{"formula": "K4Re2OCl10", "sg": "Fmmm, #69", "case": "W_Re, 1 of 4 replaced", "xc": "DFT (r2SCAN)", "remark": "not the ground state; doubtful: the cells may be in different spin or electronic states, so their differences needn't come from the stated change", "substitution energy E_sub [eV]": -1.48}
{"formula": "cubic perovskite RbMgCl3", "case": "Sb_Mg, 1 of 7 replaced", "xc": "DFT (PBEsol)", "net spin magnetic moment per cell [μ_B]": 1, "highest spin moment of any atom [μ_B]": 0.390}
{"formula": "wurtz-kesterite Li2ZnSnSe4", "case": "Te_Se (site 2 of 4), 1 of 16 replaced", "xc": "hybrid DFT (HSE06)", "unit-cell parameter a [angstrom]": 6.781, "lattice constant b [angstrom]": 7.104, "lattice parameter c [angstrom]": 10.83, "avg. dopant–NN distance (4 neighbors) [angstrom]": 2.703, "relative change in volume per atom [%]": 1.476}
{"formula": "Fe2PtNi2", "sg": "P4mm, #99", "case": "Al_Ni (site 1 of 4), Al doping level: 12.5%", "xc": "DFT (r2SCAN)", "mean density of states in a window of roughly ±0.4 eV centred on EF [states/eV per atom]": 0.764, "spin polarization P close to the Fermi level [%]": -52.06, "net spin magnetic moment per cell [μ_B]": 29.07, "highest spin moment of any atom [μ_B]": 3.172}
{"formula": "vacancy-ordered double perovskite Rb2SnCl6", "sg": "Fm-3m", "case": "K substituting for Rb, 1 in 8", "xc": "DFT (PBEsol)", "unit-cell parameter a [angstrom]": 10.08, "avg. dopant–NN distance (12 neighbors) [angstrom]": 3.547, "relative change in volume per atom [%]": -0.432}
{"formula": "Sr3SbO6", "sg": "R-3, #148", "case": "Ta_Sr (site 1 of 2), 1 of 12 replaced", "xc": "DFT (r2SCAN)", "mean density of states in a window of roughly ±0.4 eV centred on EF [states/eV per atom]": 0.436}
{"formula": "CaRhSb2", "sg": "R3m, #160", "case": "(11-20) surface plane, film thickness 6.4 Å", "xc": "hybrid DFT (HSE06)", "work function [eV]": 3.82}
{"formula": "Ca6Ag16N", "sg": "Im-3m", "case": "Zr substituting for Ca, 1 in 12", "xc": "DFT (PBEsol)", "substitution energy E_sub [eV]": 0.82}
{"formula": "TiGe2", "sg": "P6_222, #180", "xc": "DFT (r2SCAN)", "enthalpy of formation [eV/atom]": -0.39}
{"formula": "Y2PtAs2", "sg": "P6_3mc, #186", "case": "(11-20) surface plane, film thickness 8.5 Å", "xc": "hybrid DFT (HSE06)", "remark": "doubtful: it includes the strain energy of another functional's geometry", "surface energy per unit area [J m-2]": 1.27}
{"formula": "ScCrS3", "sg": "R-3, #148", "case": "Ca_Sc, 1 of 6 replaced", "xc": "DFT (PBEsol)", "net spin magnetic moment per cell [μ_B]": 17, "highest spin moment of any atom [μ_B]": 2.655}
{"formula": "PdGeS2Se", "sg": "C2/m, #12", "case": "Te_S (2-fold site), 1 of 12 replaced", "xc": "MACE-MPA-0 (machine-learned potential)", "remark": "doubtful: it includes the strain energy of another functional's geometry", "substitution energy E_sub [eV]": 0.40}
{"formula": "TaNb7P8", "sg": "Cmm2", "xc": "r²SCAN+SOC", "mean density of states in a window of roughly ±0.4 eV centred on EF [states/eV per atom]": 0.210}
{"formula": "BaHfS3", "sg": "Cmcm", "case": "neutral Ba vacancy, 30-atom cell", "xc": "DFT (r2SCAN)", "mean outward displacement of first-shell atoms from the defect site [angstrom]": 0.037, "largest displacement of a host atom [angstrom]": 0.156}
{"formula": "CaPtGe", "sg": "Imm2, #44", "case": "(100) surface plane, film thickness 8.6 Å", "xc": "PET-OMAD-S (machine-learned potential)", "surface energy per unit area [J m-2]": 1.09}
{"formula": "Zr2Pd9Ga", "sg": "P4/mmm", "case": "Hf substituting for Zr, 1 in 4", "xc": "hybrid DFT (HSE06)", "mean density of states in a window of roughly ±0.4 eV centred on EF [states/eV per atom]": 0.171}
{"formula": "Mn3B4", "sg": "Immm, #71", "xc": "DFT-LDA", "theoretical energy band gap [eV]": 0.00, "experimental value": "band gap = 0 eV (metallic, no gap)"}
{"formula": "NbSn2", "sg": "I4/mmm", "case": "(100) surface, 9.1 Å film", "xc": "AM05", "mean density of states in a window of roughly ±0.2 eV centred on EF [states/eV per atom]": 0.831}
{"formula": "InP", "sg": "P4_2/mnm, #136", "case": "(100) surface plane, film thickness 14.3 Å", "xc": "DFT-LDA", "electron affinity [eV]": 4.47, "experimental value": "InP (F-43m): electron affinity = 4.3 eV ((100) face, cleaned and annealed surface, UV photoemission)"}
{"formula": "MgCdIn4O8", "sg": "R3m, #160", "xc": "r²SCAN+D4", "theoretical max. energy gap near EF [eV]": 1.180, "theoretical ε(lowest unoccupied) − ε(highest occupied) [eV]": 1.180}
{"formula": "Nb6SnS8", "sg": "P-3, #147", "case": "O_i^×, 30-atom supercell", "xc": "hybrid DFT (HSE06)", "mean density of states in a window of roughly ±0.4 eV centred on EF [states/eV per atom]": 0.129}
{"formula": "La2NiZnO6", "sg": "C2/m", "case": "neutral Zn vacancy, 40-atom cell", "xc": "DFT (PBEsol)", "net spin magnetic moment per cell [μ_B]": 2, "highest spin moment of any atom [μ_B]": 0.140}
{"formula": "cubic ZnO2", "case": "Ir_Zn, 1 of 8 replaced", "xc": "hybrid DFT (HSE06)", "theoretical max. energy gap near EF [eV]": 1.968, "theoretical ε(lowest unoccupied) − ε(highest occupied) [eV]": 0.000, "net spin magnetic moment per cell [μ_B]": 1, "highest spin moment of any atom [μ_B]": 0.083, "experimental value": "ZnO2 (Pa-3): band gap = 4.5 eV (nanostructure, optical measurement)"}
{"formula": "Zr6AuSn", "sg": "Pm-3, #200", "case": "Sb_Sn, 1 of 4 replaced", "xc": "optB88-vdW", "remark": "doubtful: it includes the strain energy of another functional's geometry", "substitution energy E_sub [eV]": -0.15}
{"formula": "Fe2Co3Pt", "sg": "P-3m1", "case": "neutral Co vacancy (11-fold site), 36-atom cell", "xc": "DFT (r2SCAN)", "mean outward displacement of first-shell atoms from the defect site [angstrom]": -0.062, "largest displacement of a host atom [angstrom]": 0.119}
{"formula": "C11b Ti2Pd", "case": "Pt_Ti, 1 of 18 replaced", "xc": "DFT (r2SCAN)", "unit-cell parameter a [angstrom]": 3.108, "lattice parameter c [angstrom]": 9.900, "avg. dopant–NN distance (14 neighbors) [angstrom]": 2.969, "relative change in volume per atom [%]": -0.139}
{"formula": "SrAg2GeS4", "sg": "I222, #23", "case": "(001) surface plane, film thickness 7.6 Å", "xc": "optB88-vdW", "theoretical lowest direct band-gap energy E_dir [eV]": 1.532}
{"formula": "Pd4In3Al", "sg": "P4/mmm, #123", "xc": "SOGGA", "remark": "doubtful: it includes the strain energy of another functional's geometry", "enthalpy of formation [eV/atom]": -0.63}
{"formula": "L12 PdCu3", "sg": "Pm-3m, #221", "case": "Mo_Pd, Mo doping level: 25%", "xc": "r²SCAN+SOC", "mean density of states in a window of roughly ±0.4 eV centred on EF [states/eV per atom]": 0.596}
{"formula": "Al6PAs5", "sg": "P-4m2, #115", "case": "As_Al^× (site 2 of 3), 48-atom cell, chemical potentials of the pure elements", "xc": "hybrid DFT (HSE06)", "remark": "doubtful: it includes the strain energy of another functional's geometry", "formation energy E_f [eV]": 2.84}
{"formula": "TiNb2Mo3", "sg": "P4/mmm, #123", "case": "(101) surface plane, film thickness 12.0 Å", "xc": "MS-B86bl", "work function [eV]": 3.48}
{"formula": "Ir4AlIn2Sn3", "sg": "P2/m", "xc": "r²SCAN+rVV10", "mean density of states in a window of roughly ±0.4 eV centred on EF [states/eV per atom]": 0.314, "excess enthalpy over a mechanical mixture of P2/m Ir4In3Sn3 and P2/m Ir4Al3Sn3 [meV atom⁻¹]": -19.34}